According to PBE, LaYAl2O6 in I-42m has a hole effective mass (harmonic mean over directions) of 1.082 m_e.
At the r2SCAN level, c-sodium thioantimonate (at 2 GPa) shows a hole effective mass (harmonic mean over directions) of 0.902 m_e and a melting point of 997.9 K. Experiment gives Na3SbS4 (I-43m) at ambient pressure a melting point of 894 K (DSC).
At the revTPSS level, B3NP2 in P3m1 shows a hole effective mass (harmonic mean over directions) of 0.355 m_e.
At the GLLB-SC level, MgZnHf2O6 in R3 (-1.6% biaxial strain in the (0001) plane) (remark: doubtful) shows a hole effective mass (harmonic mean over directions) of 2.646 m_e.
According to PBE, C11Si in Cm has a hole effective mass (harmonic mean over directions) of 0.498 m_e.
At the PBEsol level, Al3Si6N11 in P4bm shows a hole effective mass (harmonic mean over directions) of 1.242 m_e.
At the WC level, InAlS3 in R-3 shows a hole effective mass (harmonic mean over directions) of 0.677 m_e.
At the rSCAN level, SnGeSi4N8 in R3m (remark: doubtful) shows a hole effective mass (harmonic mean over directions) of 1.237 m_e.
At the PBEsol level, a 2D sheet of Sn3S4Se2 (+0.75% uniaxial strain in its plane, at right angles to a shortest lattice vector) shows a hole effective mass (harmonic mean over directions) of 0.392 m_e, a strain-induced change in total energy of 0.367 meV atom⁻¹ and a uniaxial membrane stress (negative in compression) of 0.498 N/m.
At the PBEsol level, Li5AgO2S in P4/mmm (-1.5% uniaxial strain along [100]) (remark: doubtful) shows a hole effective mass (harmonic mean over directions) of 1.103 m_e.
At the PBE level, In2GaAlP4 in Pmm2 shows a hole effective mass (harmonic mean over directions) of 0.198 m_e, a Hill shear modulus of 38.68 GPa, a Young's modulus (Voigt–Reuss–Hill average) of 97.73 GPa, a VRH Poisson's ratio of 0.263 and a hardness (Vickers, empirical estimate) of 5.841 GPa.
According to PBE, Ca3Mn2O7 in Cmcm has a hole effective mass (harmonic mean over directions) of 2.324 m_e and a largest on-site spin moment of 2.398 μ_B.